Within r2SCAN+D4, TmOI (thulium oxyiodide) [P4/nmm] (remark: 4f levels left out) is found to have a calculated E$_{gap}$ of 3.8 eV.
Be4 Te5 Zn1 [R3m] was studied in G0W0 with spin-orbit coupling, where its calculated E$_{gap}$ equals 2.5 eV.
Ir1 Sb1 Th1 [P-62m] was studied in HSE06, where its calculated E$_{gap}$ equals 0.0 eV.
Within HSE06, La1 O1 Sc1 Si1 [P4/nmm] is found to have a calculated E$_{gap}$ of 0.5 eV.
chalcopyrite silver gallium telluride was studied in an optimally tuned hybrid with spin-orbit coupling, where its calculated E$_{gap}$ equals 1.1 eV. In the lab, it shows a band gap of 1.31 eV (chalcopyrite, 300 K, direct).
Ag3 Au3 Ta2 Te8 [R3m] was studied in HSE06, where its calculated E$_{gap}$ equals 1.8 eV.
Within HSE06, O7 Pb1 Ti3 [P2$_1$/m] is found to have a calculated E$_{gap}$ of 3.4 eV.
NaInSn3Ge2 [C2] was studied in r²SCAN, where its calculated E$_{gap}$ equals 0.1 eV.
CuSbTe$_2$ (copper antimony ditelluride) [R-3m] was studied in r²SCAN, where its calculated E$_{gap}$ equals 0.5 eV.
Within r²SCAN, CuHg2AlS4 [I-4] is found to have a calculated E$_{gap}$ of 0.5 eV.
Au3 Br1 Cs2 [P-3m1] was studied in rev-vdW-DF2, where its calculated E$_{gap}$ equals 0.0 eV.
Within r²SCAN, Co3 Li1 Ni4 Si14 [C2/m] is found to have a calculated E$_{gap}$ of 0.0 eV.
Within G0W0 with spin-orbit coupling, Ca2 O7 Si1 Te1 [Imma] is found to have a calculated E$_{gap}$ of 5.1 eV.
cubic perovskite BaSiO3 [Pm-3m] was studied in HSE06, where its calculated E$_{gap}$ equals 3.2 eV.
H1 I2 K1 [P2$_1$/c] was studied in r2SCANh, where its calculated E$_{gap}$ equals 4.9 eV.
Hg3 O12 Sr1 Ti4 [R-3] was studied in HSE06, where its calculated E$_{gap}$ equals 3.5 eV.
Dy6ZnTiO12 [Cm] was studied in HSE06 (remark: 4f levels left out), where its calculated E$_{gap}$ equals 5.1 eV.
Pb2ScNbO6 [R3] was studied in HSE06, where its calculated E$_{gap}$ equals 4.0 eV. In experiments on Pb2ScNbO6 (alloy, Pm-3m), the band gap is 3.2 eV (optical absorption edge).
Within G0W0 with spin-orbit coupling, Hf1 O6 Si2 [C2/c] is found to have a calculated E$_{gap}$ of 9.0 eV.
Li$_2$Te (lithium telluride) [P6$_3$/mmc] was studied in HSE06+D3, where its calculated E$_{gap}$ equals 2.5 eV.
Within r2SCAN+rVV10, Ac4 Cd5 In3 [P3m1] is found to have a calculated E$_{gap}$ of 0.0 eV.
Bi3 La1 S9 Se3 Sn3 [R3c] was studied in HSE06, where its calculated E$_{gap}$ equals 2.2 eV.
Within HSE06, GeAs$_2$ (germanium diarsenide) [Pnma] is found to have a calculated E$_{gap}$ of 0.4 eV. Experiment gives GeAs2 (Pbam) a band gap of 1.06 eV.
Within HSE06, Ba2 Bi2 Nb2 O12 Ti1 [Fmm2] is found to have a calculated E$_{gap}$ of 3.8 eV.
Within r²SCAN, Ba1 La2 Mn1 N5 [I4/mcm] is found to have a calculated E$_{gap}$ of 0.0 eV.
AgNbO$_3$ (silver niobate) [R3c] was studied in G0W0 with spin-orbit coupling, where its calculated E$_{gap}$ equals 3.5 eV. Measurements on AgNbO3 (perovskite) find a band gap of 2.7 eV (approximate value).
O4 Ta1 Ti1 [I4$_1$md] was studied in r2SCAN+U, where its calculated E$_{gap}$ equals 1.2 eV.
Within HSE06, Cd1 Mg11 O12 [P4/mmm] is found to have a calculated E$_{gap}$ of 2.9 eV.
Cd2 K1 Te4 Y1 [P-3m1] was studied in G0W0 with spin-orbit coupling, where its calculated E$_{gap}$ equals 2.1 eV.
In2 Mg1 N22 P12 [Pm] was studied in HSE06, where its calculated E$_{gap}$ equals 2.3 eV.
Within r2SCAN+U, CaMn2O3 [P-3m1] is found to have a calculated E$_{gap}$ of 2.8 eV.
RbBiMo$_2$O$_8$ (rubidium bismuth molybdate) [P-3m1] was studied in an optimally tuned hybrid with spin-orbit coupling, where its calculated E$_{gap}$ equals 5.0 eV.